Simulation summary

[r2SCAN] zirconium oxysulfide (ZrOS) (No. 198), temperature: 300: c-axis κ_lat at 300 K from first-principles Boltzmann transport (r²SCAN) = 9.24 W/mK
[r2SCAN] MgCo2O4 (Fd-3m), temperature: 300: c-axis κ_lat at 300 K from first-principles Boltzmann transport (r²SCAN) = 64.16 W/mK
[r2SCAN+rVV10] Li2Cu7V3Te12 (Cmm2), temperature: 300: c-axis κ_lat at 300 K from first-principles Boltzmann transport (r²SCAN) = 0.66 W/mK
[r2SCAN+rVV10] CuTeSeI (P21/c), temperature: 300: c-axis κ_lat at 300 K from first-principles Boltzmann transport (r²SCAN) = 0.73 W/mK
[r2SCAN+rVV10] Pt2SnS6 (No. 162), temperature: 300: c-axis κ_lat at 300 K from first-principles Boltzmann transport (r²SCAN) = 1.76 W/mK
[r2SCAN] ZnThN2 (P63/mmc), temperature: 300: c-axis κ_lat at 300 K from first-principles Boltzmann transport (r²SCAN) = 20.89 W/mK
[r2SCAN] MgW6O12 (No. 148), temperature: 300: c-axis κ_lat at 300 K from first-principles Boltzmann transport (r²SCAN) = 12.92 W/mK
[r2SCAN] Cs2HgCd2Te3S (No. 5), temperature: 300: c-axis κ_lat at 300 K from first-principles Boltzmann transport (r²SCAN) = 0.21 W/mK
[r2SCAN] lithium metasilicate (Li2SiO3) (No. 36), temperature: 300: c-axis κ_lat at 300 K from first-principles Boltzmann transport (r²SCAN) = 15.86 W/mK
[r2SCAN] RbSnGe2As3 (No. 62), temperature: 300: c-axis κ_lat at 300 K from first-principles Boltzmann transport (r²SCAN) = 0.33 W/mK
[r2SCAN+rVV10] HfSe3 (P21/m), temperature: 300: c-axis κ_lat at 300 K from first-principles Boltzmann transport (r²SCAN) = 0.92 W/mK
[r2SCAN+rVV10] Ag3Cd3Ga11Te20 (No. 146), temperature: 300: c-axis κ_lat at 300 K from first-principles Boltzmann transport (r²SCAN) = 0.42 W/mK
[r2SCAN] Lu5YN6 (C2/m), temperature: 300, grain: 50: c-axis κ_lat at 300 K from first-principles Boltzmann transport (r²SCAN) = 15.13 W/mK, fraction of bulk lattice thermal conductivity retained at a grain size of 50 nm at 300 K (r2SCAN) = 47 %
[r2SCAN+rVV10] CuGaTeSe (Cc), temperature: 300: c-axis κ_lat at 300 K from first-principles Boltzmann transport (r²SCAN) = 9.19 W/mK
[r2SCAN] Fe7Ga4Al20 (No. 200), temperature: 300: c-axis κ_lat at 300 K from first-principles Boltzmann transport (r²SCAN) = 1.54 W/mK
[r2SCAN] lutetium oxyhydride (LuHO) (No. 216), temperature: 300, grain: 20: c-axis κ_lat at 300 K from first-principles Boltzmann transport (r²SCAN) = 33.26 W/mK
[r2SCAN+rVV10] Ag2MgSnTe4 (No. 82), temperature: 300: c-axis κ_lat at 300 K from first-principles Boltzmann transport (r²SCAN) = 1.08 W/mK
[r2SCAN] Zn3BeSe4 (No. 160), temperature: 300: c-axis κ_lat at 300 K from first-principles Boltzmann transport (r²SCAN) = 13.80 W/mK, lattice thermal conductivity enhancement on isotopic purification at 300 K (r2SCAN) = 5.0 %
[r2SCAN] Y3Cu2AuTe6 (No. 157), temperature: 300: c-axis κ_lat at 300 K from first-principles Boltzmann transport (r²SCAN) = 0.88 W/mK
[r2SCAN] Ge2SiO6 (No. 136), temperature: 300: c-axis κ_lat at 300 K from first-principles Boltzmann transport (r²SCAN) = 42.39 W/mK
[r2SCAN] CsBaVO4 (No. 19), temperature: 300: c-axis κ_lat at 300 K from first-principles Boltzmann transport (r²SCAN) = 0.81 W/mK
[r2SCAN] ZnBe2Se3 (P3m1), temperature: 300, grain: 20: c-axis κ_lat at 300 K from first-principles Boltzmann transport (r²SCAN) = 16.93 W/mK
[r2SCAN] pyrochlore La2Hf2O7 (Fd-3m), temperature: 300: c-axis κ_lat at 300 K from first-principles Boltzmann transport (r²SCAN) = 3.01 W/mK
[r2SCAN] MgAl2SiN4 (No. 31), temperature: 300: c-axis κ_lat at 300 K from first-principles Boltzmann transport (r²SCAN) = 107.77 W/mK
[r2SCAN] Cd3Sb2O8 (No. 88), temperature: 300: c-axis κ_lat at 300 K from first-principles Boltzmann transport (r²SCAN) = 1.94 W/mK
[r2SCAN+rVV10] 3C-aluminum nitride, temperature: 300, grain: 20: c-axis κ_lat at 300 K from first-principles Boltzmann transport (r²SCAN) = 321.34 W/mK; vs experiment: AlN (P63mc): thermal conductivity 180 W/(m K) (substrate ceramic)
[r2SCAN+rVV10] ZnGaAsS (No. 160), temperature: 300: c-axis κ_lat at 300 K from first-principles Boltzmann transport (r²SCAN) = 21.63 W/mK
[r2SCAN+rVV10] NaScS2 (No. 166), temperature: 300, grain: 20: c-axis κ_lat at 300 K from first-principles Boltzmann transport (r²SCAN) = 3.81 W/mK
[r2SCAN] high-temperature barium germanate, temperature: 300: c-axis κ_lat at 300 K from first-principles Boltzmann transport (r²SCAN) = 1.08 W/mK
[r2SCAN] ZnSb2 (No. 92), temperature: 300: c-axis κ_lat at 300 K from first-principles Boltzmann transport (r²SCAN) = 5.14 W/mK
[r2SCAN] zinc monoarsenide (ZnAs) (No. 14), temperature: 300: c-axis κ_lat at 300 K from first-principles Boltzmann transport (r²SCAN) = 3.49 W/mK; vs experiment: ZnAs (Pbca): thermal conductivity 2 W/(m K) (295 K, total conductivity measured at 2-400 K)
[r2SCAN] MgAlSiP3 (No. 9), temperature: 300: c-axis κ_lat at 300 K from first-principles Boltzmann transport (r²SCAN) = 28.57 W/mK